First-principles data

| Compound | Space group | Case | observed | Functional | Remark | Volume [Å³ per atom] |
|---|---|---|---|---|---|---|
| trigonal ordered CdSe0.5S0.5 | P3m1 | 2 + 2 superlattice | - | PET-MAD-S 1.6+D3(BJ) (machine-learned potential) | - | 26.6 |
| tetragonal CaNiC (calcium nickel carbide) | P4_2/mmc | - | - | HSE06 hybrid DFT | - | 15.8 |
| tetragonal CaRu2Zn2B (calcium ruthenium zinc boride) | P4/mmm | - | - | TPSS | - | 15.8 |
| monoclinic Ag4SnSb (silver tin antimonide) | C2/m | - | - | PET-OMAD-S (machine-learned potential) | - | 19.7 |
| YMoN3 | Ama2 | - | - | DFT-LDA | - | 14.0 |
| BaAlZn2Ga2 | P-3m1 | - | - | HSE06 hybrid DFT | - | 22.0 |
| Ga3Al4P6As | R3m | - | - | PET-MAD-S 1.6 (machine-learned potential) | - | 20.7 |
| orthorhombic ordered Hf0.5Zr0.5O2 | Pmn2_1 | +3% uniaxial strain along [100] | - | PET-OMAD-S (machine-learned potential) | - | 10.0 |
| orthorhombic intermetallic ScZrNi2 | Cmmm | - | - | HSE06 hybrid DFT | - | 16.0 |
| tetragonal SrLi2O2 (strontium lithium oxide) | I4_1/amd | - | - | LDA+U | - | 12.8 |
| orthorhombic ordered Ta0.5Nb0.5Mo4 | Cmmm | - | - | vdW-DF3-opt1 | - | 15.8 |
| trigonal TaZrSeTe3 | P3m1 | - | - | vdW-DF3-opt2 | - | 26.9 |
| tetragonal AgGa4AlTe8 (silver gallium aluminum telluride) | P-42m | - | - | HISS+SOC | - | 31.2 |
| tetragonal MgZn2O3 (magnesium zinc oxide) | I4/mmm | -1.6% biaxial strain in the (001) plane | - | rigid-ion Morse (force field) | - | 9.0 |
| orthorhombic ordered Mg0.2Zn0.4Hg0.4Te | Imm2 | - | - | r²SCAN50 | - | 31.5 |
| orthorhombic Sr2GeSe4 | Ama2 | - | volume 28.70 Å³/atom (diffraction) | PBEsol+D3(BJ) | - | 26.7 |
| hexagonal HfGe (hafnium germanide) | P6_3/mmc | - | - | SevenNet-0 (machine-learned potential) | doubtful: it relaxed to a cell whose proportions differ from the given one's by over 8% | 20.2 |
| tetragonal NbSiP | P4/nmm | - | - | MS1 | - | 15.1 |
| C2SiGe3 | Cm | - | - | DFT (PBEsol) | - | 14.5 |
| monoclinic ZnSrB2O5 | C2 | - | - | r2SCAN meta-GGA | - | 11.8 |
| Ta4WCr | P4/mmm | - | - | PET-OMat-S (machine-learned potential) | - | 16.8 |
| monoclinic Na2AcYS4 (sodium actinium yttrium sulfide) | P2/m | - | - | PET-OMat-S (machine-learned potential) | - | 25.4 |
| tetragonal intermetallic SrZn2 | P4/nmm | - | SrZn2 (Imma): volume 24.28 Å³/atom (diffraction) | DFT-LDA | - | 21.6 |
| HgZnTe2 | I-42d | at 4.5 GPa | - | HISS | - | 29.0 |
| NbNi2Sn | Fm-3m | - | volume 14.74 Å³/atom (diffraction) | r2SCAN meta-GGA | - | 14.5 |
| cubic RbCs2AsF6 | Fm-3m | - | - | HSE12s+SOC | - | 21.2 |
| tetragonal ordered Ge0.375Si0.625 | I-42m | - | - | HISS | - | 20.7 |
| monoclinic intermetallic Nb6Cr | C2/m | -1% uniaxial strain along [100] | - | r²SCAN+rVV10 | - | 16.9 |
| monoclinic ordered Sn0.5Ge0.5Se2 | C2/m | +0.75% biaxial strain in the (100) plane | - | r²SCAN+D3(BJ) | - | 24.8 |
| hexagonal indium(II) sulfide | P-6m2 | - | InS (Pnnm): volume 23.29 Å³/atom (diffraction) | PET-OMAD-S+D3(BJ) (machine-learned potential) | - | 24.5 |
| orthorhombic intermetallic NbW | Cmmm | at 10 GPa | - | SevenNet-l3i5 (machine-learned potential) | - | 16.4 |
| tetragonal ordered K0.5Rb0.5BrF | I4mm | - | - | SevenNet-0 (machine-learned potential) | - | 27.2 |